crystal, symmetry, case, theory, remark, result, measured
AgGaOSe, No. 160, same cell size and shape as AgGaOS, PBE, -, electronic density of states near the Fermi level (within about 0.2 eV) 0.211 states/eV per atom, -
B1 sodium hydride, -, -, PBEsol, -, a-axis lattice constant 4.792 angstrom; crystal density 1.449 g/cc; mean nearest-neighbour distance 2.396 angstrom, "a = 4.89 Å (rock salt), density = 1.396 g/cm³ (rock-salt)"
Sb2SeTe2, -, two-dimensional crystal, PBE, -, ionisation energy 5.02 eV, -
LaO6RbSrW, No. 216, -, HSE06@PBE, -, calculated electronic band gap 4.26 eV, -
Cd2Mg2SSeTe2, No. 25, biaxially strained by -0.5% in the (001) plane, PET-OMat-S (machine-learned potential), -, E(ε) − E(0) 0.202 meV per atom; average in-plane stress (tensile positive) -0.212 GPa, -
C2GaInMn6, No. 123, biaxially strained by +1.5% in the (001) plane, PBE, -, net magnetization 0.98 μ_B/atom, -
MnFe2Ni3, P2/m, -, AM05, -, net magnetization 1.44 μ_B/atom, -
titanium(IV) oxide(B), No. 12, biaxially strained by +3% in the (001) plane, rigid-ion Morse (force field), doubtful: it relaxed to a cell whose proportions differ from the given one's by over 8%, E(ε) − E(0) 18.99 meV per atom; average in-plane stress (tensile positive) 7.687 GPa, -
CuO2Zn, No. 187, -, PBE, doubtful, net magnetization 0.05 μ_B/atom, -
CuAu-ordered AlGaN2, -, -1.5% strain applied along the [001] axis, LDA, doubtful, σ_uniaxial (tensile > 0) -2.642 GPa, -
InGa3O6, Cm, -, PBE, doubtful, harmonic average of the effective mass of holes over crystal directions 3.617 m0, -
AlAsInSb, No. 160, -, PBE, -, electronic density of states near the Fermi level (within about 0.2 eV) 0.468 states/eV per atom, -
Ga2LaN12Sc8Y, No. 12, -, PET-OMat-S (machine-learned potential), -, min. optical phonon freq. at Γ (imag. as negative) -233.2 1/cm, -
AlB3N4, No. 38, at a pressure of 1 GPa, GFN1-xTB (tight binding), doubtful: it relaxed to a cell whose proportions differ from the given one's by over 8%, harmonic average of the effective mass of holes over crystal directions 1.420 m0, -
GeHfO4, No. 65, -2.4% strain applied along the [001] axis, PBE, -, first-shell Hf bond distance (max.) 2.130 angstrom; mean lateral strain ε_lat 0.747 %, -
AlIn2Ga3N6, Cm, "+1.5% uniaxial strain along [100], other dimensions held", WC, -, calculated electronic band gap 0.88 eV, -
dialuminum trisulfide (Al2S3), No. 167, biaxially strained by -1.5% in the (0001) plane, PET-MAD-S 1.6 (machine-learned potential), -, min. optical phonon freq. at Γ (imag. as negative) 173.3 1/cm, -
rock salt zirconium(III) nitride, No. 225, biaxially strained by -1.5% in the (001) plane, PBEsol, -, mean atomic volume 11.5 Å³/atom, unstrained ZrN (Fm-3m): volume = 11.99 Å³/atom (diffraction)
As4In5P, No. 160, -, LDA, -, mean atomic volume 27.1 Å³/atom, -
AlCHf2 MAX phase, No. 194, -, PBEsol, -, formation energy from the elements -0.75 eV atom⁻¹, -
Br4MgZn, No. 65, -, SevenNet-l3i5 (machine-learned potential), -, mean atomic volume 28.0 Å³/atom, -
BiK2NbO6, No. 225, -, PBE, doubtful: it includes the strain energy of another functional's geometry, formation energy from the elements -1.80 eV atom⁻¹, -
InGaAl4P6, C222, +1.5% uniaxial strain along [010], HSE06@PBE, -, calculated electronic band gap 2.23 eV, -
Pd2Sb2Sr, No. 139, same cell size and shape as SrPd2Ge2, MS2, -, electronic density of states near the Fermi level (within about 0.2 eV) 0.313 states/eV per atom, -
6H-zinc monosulfide, -, P63mc configuration 1 prior to optimization, Stillinger-Weber (force field), -, VRH shear modulus G 22.22 GPa; VRH Young's modulus 60.99 GPa; elastic stiffness coefficient c11 111.0 GPa; elastic stiffness coefficient c12 65.17 GPa; elastic stiffness coefficient c13 63.28 GPa; elastic stiffness coefficient c33 111.5 GPa, "ZnS (F-43m): Young's modulus = 74.5 GPa (Cleartran); ZnS (β, F-43m): shear modulus = 31.2 GPa"
B2 YZn, Pm-3m, -, PBE, -, Debye temperature from elastic constants 283.2 K, "Debye temperature = 307 K (from the elastic constants, on a single crystal)"
AsCo3Mn3P2, No. 189, "[1-100], [11-20] shear strain component = +2.25%", PBE, -, mean nearest-neighbour distance 2.299 angstrom; minimum first-shell distance around As 2.350 angstrom; first-shell As bond distance (max.) 2.478 angstrom, -
Mo2SSe3, No. 44, -, r2SCAN, -, harmonic average of the effective mass of holes over crystal directions 0.862 m0, -
MnNi4Co5, P3m1, +3% uniaxial strain along [1-100], PET-OMat-S (machine-learned potential), -, E(ε) − E(0) 7.291 meV per atom; σ_uniaxial (tensile > 0) 7.174 GPa, -
H2Na5P6Sb5, No. 8, "[100], [010] shear strain component = +3%", PBE, -, mean nearest-neighbour distance 2.475 angstrom; minimum first-shell distance around Na 2.395 angstrom; first-shell Na bond distance (max.) 3.795 angstrom, -
InBN2, P-3m1, -, rev-vdW-DF2, -, formation energy from the elements 0.24 eV atom⁻¹, -
GaO6TlY2, No. 146, -, r2SCAN, -, formation energy from the elements -2.61 eV atom⁻¹, -